Computed values

Ti3HfCN3 (R3m)
functional: AM05
remark: doubtful: it includes the strain energy of another functional's geometry
ΔHf: -1.6 eV per atom

TiTaCo3Al3 (R-3m)
functional: SCAN
remark: doubtful: it includes the strain energy of another functional's geometry
ΔHf: -0.2 eV per atom

K3TaO8 (I-42m), biaxial ε∥ = +1.6%, (001) plane
functional: PET-OMAD-S (machine-learned potential)
elastic strain energy: 2.330 meV atom⁻¹
⟨σ∥⟩ (tension positive): 1.493 GPa

ScAgS2 (R3m)
functional: DFT-PBEsol
cell length a: 3.700 Å
unit cell dimension c: 20.28 Å
ρ_calc: 4.495 g/cm3
mean nearest-neighbour distance: 2.480 Å
shortest center-to-vertex distance in the Sc coordination polyhedron: 2.525 Å
distance from Sc to its farthest first-shell neighbor: 2.615 Å

Pb2SbVO6 (Amm2), +1.5% biaxial strain in the (100) plane
functional: DFT-PBE
cell length a: 7.613 Å
lattice parameter b: 6.330 Å
unit cell dimension c: 8.246 Å
ρ_calc: 5.709 g/cm3
mean nearest-neighbour distance: 1.938 Å
shortest center-to-vertex distance in the V coordination polyhedron: 1.700 Å

ordered Mg0.75Cd0.25Te (P-43m)
functional: DFT-PBE
volume: 35 Å^3/atom

ScTaPd2Ga2 (Pmc21)
functional: MACE-MPA-0 (machine-learned potential)
ΔHf: -0.6 eV per atom

WReTe4 (P-6m2)
functional: r²SCAN+rVV10
volume: 26 Å^3/atom

tetragonal WSi2 (I4/mmm), -1.2% uniaxial strain along [001]
functional: PET-MAD-S 1.6 (machine-learned potential)
lowest optical-branch frequency at the BZ center (negative for an imaginary mode): 272.1 cm^-1

Fe2Pt3Co3 (P4mm), biaxial ε∥ = +0.8%, (001) plane
functional: DFT-PBEsol
electronic density of states near the Fermi level (within about 0.2 eV): 0.854 states/eV per atom
spin polarization P close to the Fermi level: -38.40 %
max. atomic spin moment ms: 2.909 Bohr magnetons
⟨σ∥⟩ (tension positive): 2.293 GPa

Ga8Te3Se3S2 (Pm)
functional: PBE+D3(BJ)
electron band mass: 0.12 mₑ

Sc2AlN3 (P-3m1), ε_[11-20] = +2%, uniaxial
functional: DFT-r2SCAN
elastic strain energy: 4.767 meV atom⁻¹
tension-positive uniaxial stress: 7.258 GPa

Ti4Mo4C5 (Cm)
functional: PET-OMAD-S (machine-learned potential)
K0: 216 GPa

wurtzite indium antimonide, ε_[11-20] = +3.6%, uniaxial
functional: DFT-PBE
remark: without LO-TO splitting
top zone-centre optical mode: 162 cm^-1
measured: unstrained InSb (F-43m): highest zone-centre phonon = 179.5 cm⁻¹ (300 K, THz-TDS and far-FTIR reflectivity)

PbCuOS (Pmmm)
functional: DFT-PBEsol
electronic density of states near the Fermi level (within about 0.2 eV): 0.393 states/eV per atom
mean Fermi speed: 4.993 10⁵ m/s

Sb3As (R-3m), biaxial ε∥ = +1.5%, (0001) plane
functional: DFT-PBE
strain along the (0001) plane normal: -1.695 %

SnSi5C4Ge2 (P3m1), biaxial ε∥ = +1.5%, (10-10) plane
functional: PET-MAD-S 1.6 (machine-learned potential)
elastic strain energy: 5.714 meV atom⁻¹
⟨σ∥⟩ (tension positive): 4.184 GPa

Fe3RhN (Pm-3m), biaxial ε∥ = +1.6%, (111) plane
functional: MACE-MPA-0 (machine-learned potential)
volume: 12 Å^3/atom

ordered Hf0.5Ti0.5O2 (P4/mmm)
functional: DFT-PBEsol
cell length a: 3.472 Å
unit cell dimension c: 4.910 Å
ρ_calc: 8.144 g/cm3
mean nearest-neighbour distance: 2.112 Å
shortest Ti nearest-neighbor distance: 2.105 Å
measured: Hf0.5Ti0.5O2 (Pbcn): density = 7.21 g/cm³

β-silicon nitride, biaxial ε∥ = -1.5%, (10-10) plane
functional: GFN1-xTB (tight binding)
theoretical electronic band gap: 4.8 eV
measured: unstrained Si3N4 (amorphous): band gap = 5.0 eV (298 K)

Ga7BAs8 (Pm)
functional: MACE-MPA-0 (machine-learned potential)
volume: 22 Å^3/atom

titanium dioxide (Fd-3m), at 1.5 gigapascals
functional: DFT-HSE06
theoretical Eg^dir: 4.699 eV
measured: TiO2 (anatase, I41/amd) at ambient pressure: smallest direct gap = 3.5 eV

CaF2-type nickel disilicide
functional: DFT-r2SCAN
ΔHf: -0.3 eV per atom
measured: formation enthalpy = -94.2 kJ/mol (298 K)

SnBi (Cmce)
functional: RPBE
volume: 32 Å^3/atom

CrTiN2 (P4/mmm), on the lattice of CrZrN2
functional: LDA (VWN)
electronic density of states near the Fermi level (within about 0.2 eV): 0.467 states/eV per atom
mean Fermi speed: 4.411 10⁵ m/s
spin polarization P close to the Fermi level: 8.31 %
max. atomic spin moment ms: 2.563 Bohr magnetons

t-hafnium oxide
functional: DFT-PBEsol
volume: 11 Å^3/atom
measured: HfO2 (P21/c): volume = 11.53 Å³/atom (diffraction)

galena (PbS) (Fm-3m)
functional: DFT (LDA)
remark: without LO-TO splitting
top zone-centre optical mode: 58 cm^-1
measured: highest zone-centre phonon = 65.04 cm⁻¹ (300 K, zone-centre TO phonon)

ordered GaP0.25As0.75 (Amm2), biaxial ε∥ = -3%, (001) plane
functional: DFT-r2SCAN
remark: doubtful
electron band mass: 0.25 mₑ
measured: GaP0.25As0.75 (alloy, F-43m): electron mass = 0.15 m_e (5.7e+18 carriers per cm³, 300 K, n-type, reflectivity and Faraday rotation)

nickel (Im-3m)
functional: DFT-r2SCAN
electronic density of states near the Fermi level (within about 0.2 eV): 1.737 states/eV per atom
mean Fermi speed: 3.122 10⁵ m/s

In2AlGaO6 (R3), biaxial ε∥ = -2%, (0001) plane
functional: SevenNet-0 (machine-learned potential)
volume: 11 Å^3/atom

1T-tantalum diselenide (P-3m1), biaxial ε∥ = -2.25%, (0001) plane
functional: r²SCAN+rVV10
lowest optical-branch frequency at the BZ center (negative for an imaginary mode): 154.1 cm^-1

fcc copper
functional: CHGNet 0.3.0 (machine-learned potential)
longitudinal acoustic velocity (polycrystalline average): 4.878 km/s
transverse wave speed cT in a polycrystalline solid: 1.867 km/s
Debye temperature ΘD from the average sound velocity: 276.7 K
measured: longitudinal speed of sound = 5010 m/s (298 K, rolled), transverse speed of sound = 2.33 km/s (polycrystal), Debye temperature = 343 K (calorimetric, low temperature)